Calculated properties

Compound & Space group & Functional & Magnetic moment [μ_B/atom] & experiment \\
\hline
C4 Sn1 Ti3 & Pm-3m, cubic & r2SCAN & 0.00 & - \\
N5 O1 Ti6 & C2/m, monoclinic & r²SCAN+rVV10 & 0.00 & - \\
Gd1 Ni5 & P6/mmm, hexagonal & r2SCAN & 0.87 & saturation moment per atom 1.128 μB (polycrystal, 4.2 K, magnetization saturated at 9 T) \\
Ca23 Ge4 O32 Te1 & Amm2, orthorhombic & r2SCAN & 0.00 & - \\